{"formula": "orthorhombic Rb2Sn2O3", "sg": "Pmmn", "xc": "r2SCAN+rVV10", "electron effective mass m* [m₀]": 0.48}
{"formula": "monoclinic Li2Hg2GePo5", "sg": "C2", "xc": "HSE06", "theoretical bandgap [eV]": 0.53}
{"formula": "InTe", "sg": "P63/mmc", "case": "start: r²SCAN", "xc": "GW (G0W0@r2SCAN)", "theoretical bandgap [eV]": 1.15, "observed": "InTe (P63/mmc): band gap 1.8 eV (film, 2 layers, scanning tunnelling spectroscopy)"}
{"formula": "trigonal CuAsCl", "sg": "P-3m1", "xc": "r2SCAN", "remark": "without LO-TO splitting", "highest-frequency Γ mode without LO–TO splitting [cm^-1]": 332}
{"formula": "orthorhombic KBiF4", "sg": "Pmmn", "xc": "r2SCAN", "net magnetic moment μ [μ_B/atom]": 0.00}
{"formula": "tetragonal Y2Sc4TlPbC2", "sg": "I4/mmm", "xc": "linear response in r2SCAN", "r2SCAN electron-phonon coupling strength": 0.14}
{"formula": "hexagonal Ho2CBi", "sg": "P63/mmc", "xc": "linear response in PBEsol", "EPC constant λ": 0.54}
{"formula": "tetragonal Ca2BN2", "sg": "I4/mmm", "xc": "r2SCAN", "maximum on-site magnetic moment [μ_B]": 0.08, "μ0M [T]": 0.13, "abs((N_↑ − N_↓)/(N_↑ + N_↓)) at EF [%]": 20}
{"formula": "monoclinic CaHgOCl2", "sg": "C2/m", "xc": "DD-r2SCANH with spin-orbit coupling", "DD-r2SCANH minimum direct gap minus fundamental gap [eV]": 0.00}
{"formula": "α-lithium aluminate", "sg": "R-3m", "xc": "r2SCAN", "total (electronic + ionic) dielectric constant": 11.2}
{"formula": "rhombohedral KYTe2", "sg": "R-3m", "xc": "r2SCAN+rVV10", "ΔEf [eV/atom]": -1.67}
{"formula": "tetragonal rubidium borohydride", "sg": "P42/nmc", "xc": "HSE06", "theoretical smallest valence-to-conduction band separation at the same k-point [eV]": 7.27}